PBE gives VTaO5 (space group No. 107) a formation enthalpy of -2.3 eV/atom.
PBE gives wurtzite aluminium antimonide (remark: without LO-TO splitting) a highest Γ-point phonon frequency of 311 cm⁻¹. When AlSb (F-43m) is measured, the highest zone-centre phonon is 319 cm⁻¹ (infrared reststrahlen reflectivity).
HSE06@PBE gives a two-dimensional crystal of GaAl2In3O6 (remark: doubtful) a conduction band minimum below the vacuum level of 4.1 eV.
EAM (force field) predicts that hcp Pt (space group P63/mmc) (+1.5% biaxial strain in the (0001) plane) has a V/N of 15 Å3/atom. Experiment gives unstrained Pt (Fm-3m) a volume of 15.09 Å³/atom (diffraction).
PET-MAD-S 1.6 (machine-learned potential) predicts that face-centered cubic metallic silver (3 GPa) has a V/N of 17 Å3/atom. Measurements on Ag (Fm-3m) at ambient pressure find a volume of 16.87 Å³/atom (diffraction).
PBE predicts that Mn2OTe (space group No. 156) (remark: doubtful) has a formation enthalpy of -0.6 eV/atom.
SevenNet-l3i5 (machine-learned potential) predicts that Y3GaN4 (space group No. 215) has a lowest optical-branch frequency at the BZ center (negative for an imaginary mode) of 141.4 cm⁻¹.
PBE+D3 gives Ge3Si3N8 (space group No. 174) (biaxially strained by +2% in the (0001) plane) a V/N of 12 Å3/atom.
RPBE predicts that a two-dimensional crystal of indium(II) telluride (InTe) has a calculated minimum direct band gap of 1.247 eV.
PBE gives Ni2PtCoSi4 (space group No. 6) (+1.6% strain along the [100] axis, no transverse cell relaxation) an average DOS within approximately ±0.2 eV of the Fermi level of 0.291 states/eV per atom, a strain-induced change in total energy of 2.565 meV per atom and a uniaxial tensile stress (negative in compression) of 4.172 GPa.
optB88-vdW gives HfGe2TiO8 (space group No. 25) a calculated band-gap energy of 2.1 eV.
LDA predicts that Ba2ZrTiO6 (space group I4mm) (on the lattice of Pb2ZrTiO6) (remark: without LO-TO splitting) has a highest Γ-point phonon frequency of 832 cm⁻¹.
rev-vdW-DF2 gives hcp palladium (space group No. 194) (biaxially strained by +2% in the (10-10) plane) an average DOS within approximately ±0.2 eV of the Fermi level of 2.285 states/eV per atom, an average band velocity magnitude at EF of 2.540 10⁵ m/s and a ⟨σ∥⟩ (tension positive) of 4.354 GPa.
LDA predicts that Sn2Zn3Cu (space group No. 25) (biaxially strained by +0.5% in the (100) plane) has an average DOS within approximately ±0.2 eV of the Fermi level of 0.294 states/eV per atom and a ⟨σ∥⟩ (tension positive) of 0.859 GPa.
LDA predicts that In2GaAlO6 (space group Cm) (-2.4% biaxial strain in the (100) plane) has a conduction-band effective mass of 0.24 m_0.
rigid-ion Morse (force field) gives SnSi3O8 (space group No. 10) (uniaxially strained by -1.5% along [001]) a V/N of 9 Å3/atom.
RPBE gives TiPbSr2O6 (space group No. 87) (remark: doubtful: it includes the strain energy of another functional's geometry) an E − E(P4/mmm) of -58.39 meV per atom.
r²SCAN gives a sheet of HfSnS2Se2 a formation enthalpy of -1.0 eV/atom.
PBEsol gives Nb4C3Si (space group No. 194) a formation enthalpy of -0.6 eV/atom.
BLYP predicts that Sn2GeSeTe2 (space group No. 164) (biaxially strained by -1.6% in the (0001) plane) has a ⟨σ∥⟩ (tension positive) of -1.156 GPa.
PBE gives Zn3Cd2MgO6 (space group No. 21) a longest Mg bond length in the first coordination shell of 1.995 Å.
r²SCAN gives a two-dimensional crystal of Sn2SSe3 a valence band maximum below the vacuum level of 6.4 eV.
PBEsol gives indium gallium zinc oxide (InGaZnO4) (space group No. 160) (uniaxially strained by -1.2% along [0001]) a strain-induced change in total energy of 1.002 meV per atom and a uniaxial tensile stress (negative in compression) of -2.102 GPa.
PBE gives NaRbH2O2 (space group No. 6) (biaxially strained by +3% in the (001) plane) a lowest optical-branch frequency at the BZ center (negative for an imaginary mode) of 25.12 cm⁻¹.
MACE-MPA-0 (machine-learned potential) gives TiWO4 (space group No. 65) (remark: doubtful: it relaxed to a cell whose proportions differ from the given one's by over 8%) a polycrystalline shear modulus in the Voigt-Reuss-Hill approximation of 70.41 GPa, a VRH Young's modulus of 188.0 GPa, a VRH Poisson's ratio of 0.335, a longitudinal wave velocity of the polycrystalline aggregate of 6.333 km/s, a polycrystalline shear wave velocity of 3.154 km/s and a Debye temperature (elastic) of 465.9 K.
PBEsol gives Zn2SSe (space group P3m1) a reciprocal of the direction-averaged inverse hole effective mass of 0.336 m_0.
PBE+D3 predicts that Se (space group P3121) (remark: without LO-TO splitting) has a highest Γ-point phonon frequency of 207 cm⁻¹. When Se (P3121) is measured, the highest zone-centre phonon is 236 cm⁻¹ (chain-structured selenium, powder, Raman spectroscopy).
PBEsol gives hafnium titanate (HfTiO4) (space group No. 12) (biaxially strained by +3% in the (001) plane) a V/N of 14 Å3/atom.
GFN1-xTB (tight binding) gives NiCo3Si4 (space group No. 146) (biaxially strained by +1.5% in the (0001) plane) a strain-induced change in total energy of 3.891 meV per atom and a ⟨σ∥⟩ (tension positive) of 3.269 GPa.
HSE03 gives TlLuSe2 (space group No. 166) (in the ScTlSe2 lattice) a calculated minimum direct band gap of 2.463 eV.
rev-vdW-DF2 gives ZrVSe4 (space group No. 187) a formation enthalpy of -0.9 eV/atom.
GFN1-xTB (tight binding) gives AlB3P4 (space group No. 215) a V/N of 14 Å3/atom.